MnV2O4 (Fd-3m): calculated and measured properties

### Lattice constant a
| source | value | notes |
|---|---|---|
| expt. | 8.522 Å | cubic spinel, 298 K |
| expt. | 8.52 Å | cubic spinel, 298 K |
| expt. | 8.521 Å | powder XRD |
| expt. | 8.518 Å | cubic spinel, 298 K |
| RPBE | 8.571 Å | calculated |
| LAK | 8.577 Å | calculated |
| HSE06 | 8.509 Å | calculated |
| PBE | 8.479 Å | calculated |
| B3LYP | 8.578 Å | calculated |
| PBEsol | 8.337 Å | calculated |
| BLYP | 8.572 Å | calculated |
| SCAN | 8.462 Å | calculated |
| optB88-vdW | 8.455 Å | calculated |
| r²SCAN+rVV10 | 8.444 Å | calculated |
| PBE0 | 8.51 Å | calculated |
| r2SCAN | 8.471 Å | calculated |
| r²SCAN0 | 8.496 Å | calculated |
| r²SCANh | 8.49 Å | calculated |

### Density
| source | value | notes |
|---|---|---|
| expt. | 4.76 g/cm³ | cubic spinel, pycnometry |
| expt. | 4.74 g/cm³ | cubic spinel, X-ray density |
| expt. | 4.7 g/cm³ | cubic spinel, pycnometry |
| r²SCAN+U | 4.72 g/cm³ | calculated |
| r2SCAN | 4.83 g/cm³ | calculated |
| PBE | 4.81 g/cm³ | calculated |
| SCAN | 4.84 g/cm³ | calculated |

### Volume
| source | value | notes |
|---|---|---|
| expt. | 11.04 Å³/atom | diffraction |
| r2SCAN | 10.85 Å³/atom | calculated |
| r²SCAN+U | 11.09 Å³/atom | calculated |
| PBEsol | 10.35 Å³/atom | calculated |
| LDA | 9.74 Å³/atom | calculated |
| vdW-DF3-opt2 | 10.56 Å³/atom | calculated |
| CHGNet 0.3.0 (machine-learned potential) | 11.74 Å³/atom | calculated |
| HSE06 | 11 Å³/atom | calculated |
| PBE0 | 11 Å³/atom | calculated |
| revTPSS | 10.77 Å³/atom | calculated |
| rVV10 | 11.01 Å³/atom | calculated |
| revPBE | 11.15 Å³/atom | calculated |
| HSEsol | 10.7 Å³/atom | calculated |
| PBE | 10.88 Å³/atom | calculated |
| SCAN | 10.82 Å³/atom | calculated |